{"formula": "WTiN₂", "sg": "P3̄m1", "xc": "GGA-PBEsol", "formation energy [eV per atom]": -1.12}
{"formula": "LiAgTaNbTe₆", "sg": "Cm", "xc": "revPBE", "remark": "doubtful: it includes the strain energy of another functional's geometry", "formation energy [eV per atom]": -0.35}
{"formula": "ScInAlN₃", "sg": "P3m1", "case": "neutral N self-interstitial (Nᵢ), 24-atom cell", "xc": "GGA-PBE", "calculated widest gap near the Fermi level [eV]": 0.480, "calculated gap between filled and empty levels [eV]": 0.000}
{"formula": "TaMoC₂", "sg": "P6̄m2", "xc": "SevenNet-l3i5 (machine-learned potential)", "bulk modulus [GPa]": 280}
{"formula": "Sb₄SeTe₅", "sg": "P2/m", "case": "2D sheet, 2 layers", "xc": "r2SCAN+D3(BJ)", "ionization potential [eV]": 4.90}
{"formula": "C40 niobium disilicide", "sg": "P6₂22", "case": "(0001) surface plane, 4.4 Å film", "xc": "r²SCAN", "remark": "doubtful: it includes the strain energy of another functional's geometry", "surface energy [J/m²]": 2.22}
{"formula": "rock-salt aluminum nitride", "case": "(110) surface plane, 10.0 Å film", "xc": "GGA-PBE", "electron affinity [eV]": 3.43, "experimental value": "AlN (phase not stated): electron affinity 1.9 eV (clean surface, approximate)"}
{"formula": "KNaF2", "sg": "R-3m", "case": "(11-20) surface, 7.0 Å film", "xc": "HSE06@PBE", "electron affinity [eV]": 0.89}
{"formula": "SnPbSeTe", "sg": "P4/nmm", "case": "neutral Sn vacancy (V(Sn)), 32-atom cell", "xc": "rev-vdW-DF2", "calculated gap between filled and empty levels [eV]": 0.000}
{"formula": "CsRbO₂", "sg": "Imm2", "case": "(100) surface plane, 6.3 Å film", "xc": "PBE+D3", "ionization potential [eV]": 1.93}
{"formula": "Hf₄TeSe₆S", "sg": "P3m1", "xc": "MACE-MPA-0+D3(BJ) (machine-learned potential)", "volume [Å³ per atom]": 24.7}
{"formula": "3R-tungsten diselenide", "xc": "PBE+D3(BJ)", "mean electronic relative permittivity": 13.21, "long-wavelength refractive index (mean over directions)": 3.634, "experimental value": "WSe2 (P63/mmc): refractive index 4.5 (at 589 nm, only one index listed)"}
{"formula": "Si₅Ge₃", "sg": "P4̄3m", "xc": "B3LYP", "remark": "doubtful: it includes the strain energy of another functional's geometry", "energy of mixing from Ge and Si in the Fd-3m structure [meV/atom]": 15.45}
{"formula": "ZrRu₂", "sg": "P6₃/mmc", "case": "neutral Ru vacancy (V(Ru)) (site 2 of 2), 36-atom cell", "xc": "GGA-PBEsol", "mean outward shift of the defect site's first shell of neighbours [Å]": -0.040, "largest shift of a host atom [Å]": 0.041}
{"formula": "InGaAl₂Se₆", "sg": "Cm", "xc": "WC", "calculated widest gap near the Fermi level [eV]": 1.296, "calculated gap between filled and empty levels [eV]": 1.296}
{"formula": "MnBi₂S₂Te₂", "sg": "R3m", "xc": "rev-vdW-DF2", "net magnetic moment [μB per atom]": 0.71}
{"formula": "rock-salt lutetium monosulfide", "case": "(110) surface plane, 5.6 Å film", "xc": "GGA-PBEsol", "mean distance to the nearest neighbour [Å]": 2.607, "distance between the film's outermost nuclei [Å]": 3.858, "shortest distance between two atoms [Å]": 2.556}
{"formula": "In₂AlN₃", "sg": "Cmc2₁", "case": "(100) surface plane, 5.1 Å film", "xc": "HSE06@PBE", "ionization potential [eV]": 5.59}
{"formula": "W₃MoS₆Se₂", "sg": "Cm", "case": "2D sheet, 1 layer", "xc": "HSE06@PBE", "calculated band gap [eV]": 2.32}
{"formula": "YAlSi", "sg": "Cmcm", "case": "(100) surface plane, 8.0 Å film", "xc": "GGA-PBE", "density of states within about 0.2 eV of the Fermi level [states/eV per atom]": 0.473}
{"formula": "AgPb", "case": "(110) film, about 13 Å thick, with Li for the outermost Ag", "xc": "BLYP", "work function [eV]": 3.28}
{"formula": "Ni₂AlAs", "sg": "Pmc2₁", "xc": "GGA-PBE", "remark": "doubtful: it includes the strain energy of another functional's geometry", "formation energy [eV per atom]": -0.36}
{"formula": "indium arsenide", "case": "slab model of the (110) surface, about 9 Å thick, with P for the outermost As", "xc": "GGA-PBEsol", "mean distance to the nearest neighbour [Å]": 2.561, "height between the outermost atoms [Å]": 6.737, "distance from a replaced site to the nearest atom of the rest of the film [Å]": 2.545}
{"formula": "MgCdZn₂O₄", "sg": "Pm", "xc": "HSE06@PBE", "calculated band gap [eV]": 2.25}
{"formula": "PtS", "sg": "P42/mmc", "case": "(101) surface, 12.1 Å film", "xc": "LAK", "ionization potential [eV]": 5.54}
{"formula": "Ni₇Au", "sg": "Fm3̄m", "case": "substitutional Zn impurity at the Au site (Zn(Au)), 1 in 4", "xc": "GGA-PBEsol", "lattice constant a [Å]": 7.085, "mean distance from the doped site to its 12 nearest neighbours [Å]": 2.457, "change in volume per atom [%]": -1.508}
{"formula": "BaSrRu₂O₆", "sg": "Imm2", "case": "substitutional N impurity at the O site (N(O)) (site 2 of 3), 16.7% N", "xc": "revPBE", "density of states within about 0.4 eV of the Fermi level [states/eV per atom]": 0.400, "spin polarisation near the Fermi level [%]": -4.25, "net spin moment of the cell [μB]": 0.268, "largest spin moment on one atom [μB]": 0.085}
{"formula": "AlGaSb2", "sg": "P-4m2", "xc": "GGA-PBEsol", "remark": "doubtful: it includes the strain energy of another functional's geometry", "energy of mixing from GaSb and AlSb in the F-43m structure [meV/atom]": 3.956}
{"formula": "Mg₂In₃GaO₈", "sg": "R3̄m", "xc": "GGA-PBE", "density [g/cm³]": 5.543, "mean distance to the nearest neighbour [Å]": 2.065, "lattice constant a [Å]": 6.327, "lattice constant c [Å]": 15.32, "mean distance from Ga to its 6 nearest neighbours [Å]": 2.079, "mean distance from In to its 6 nearest neighbours [Å]": 2.196}
{"formula": "Sn₃PbSSe₂Te", "sg": "Pmmm", "xc": "HSE", "remark": "doubtful: the step to a band edge, which was taken from another method's bands, may not hold here", "calculated band gap [eV]": 0.00}
{"formula": "germanium phosphide", "sg": "C2/m", "case": "2D sheet, 2 layers", "xc": "HSE06@PBE", "calculated smallest direct gap [eV]": 1.466, "experimental value": "bulk GeP (C2/m): band gap 0.9 eV"}
{"formula": "Ag₂Al₂SeS₃", "sg": "C2", "xc": "MACE-MPA-0 (machine-learned potential)", "shear modulus (Hill average) [GPa]": 17.00, "Young's modulus (Hill average) [GPa]": 46.30, "highest zone-centre vibration of the computed cell [cm⁻¹]": 406.4, "energy of mixing from AgAlSe2 and AgAlS2 in the I-42d structure [meV/atom]": 7.125, "Poisson's ratio (Hill average)": 0.362, "longitudinal speed of sound in a polycrystal [km/s]": 4.392}